With PET-OMat-S (machine-learned potential), we obtain for tetragonal rutile SnO2 a mean lattice thermal conductivity at 300 K of 35.30 W/(m K), a lattice thermal conductivity across the c axis at 300 K of 29.14 W/(m K), a lattice thermal conductivity along the c axis at 300 K of 47.64 W/(m K) and a mean lattice thermal conductivity at 300 K with a single isotope of each element of 37.20 W/(m K). In experiments on it, the thermal conductivity is 30.4 W/(m K) (328 K), the thermal conductivity is 55 W/(m K) (rutile, in the basal plane) and the thermal conductivity is 98 W/(m K) (along c, 300 K).
With PBEsol, we obtain for InPt2Hf in #123 a resistivity times mean free path, ρλ (in the basal plane) of 13.04 10⁻¹⁶ Ω m² and a resistivity times mean free path, ρλ (along c) of 13.67 10⁻¹⁶ Ω m².
With r²SCAN+rVV10+SOC, we obtain for Ta2AgGa5 in P4/mmm a density of states within about 0.2 eV of the Fermi level of 0.440 states/eV per atom.
With HSE06, we obtain for RuHf2N3 in #71 an elastic Debye temperature of 465.0 K.
With PBEsol, we obtain for IrSr2H5 in #107 a computed smallest direct gap of 0.679 eV.
Calculations on Ni3PdCr2P3 in #38 with HSEsol yield a net magnetic moment of 0.6 μB per atom.
With AM05, we obtain for NiAu2CuSn2 in Immm a density of states within about 0.2 eV of the Fermi level of 0.442 states/eV per atom.
With PBEsol, we obtain for AuYLaGe in #38 a density of 8.262 g/cm³, a mean distance to the nearest neighbour of 2.927 Å, a lattice constant a of 4.347 Å, a lattice constant b of 4.151 Å, a lattice constant c of 11.08 Å and a mean distance from the Au site to its 3 nearest neighbours of 2.883 Å.
With HISS, we obtain for InCuAuHf in #216 (fixed HfPdCuIn cell) a computed band gap of 0.0 eV.
With r²SCAN, we obtain for PdPtHf4 in #123 (uniaxial [001] strain of +2.4%) (remark: doubtful) an energy relative to the unstrained cell of 2.881 meV/atom.
Calculations on ZnPtTiMg in #216 with HSE12s yield a density of states within about 0.2 eV of the Fermi level of 0.395 states/eV per atom and a mean Fermi velocity of 3.724 10⁵ m/s.
With HSE06, we obtain for AlB2PAs2 in #44 (uniaxial [010] strain of -2%) a computed smallest direct gap of 2.101 eV.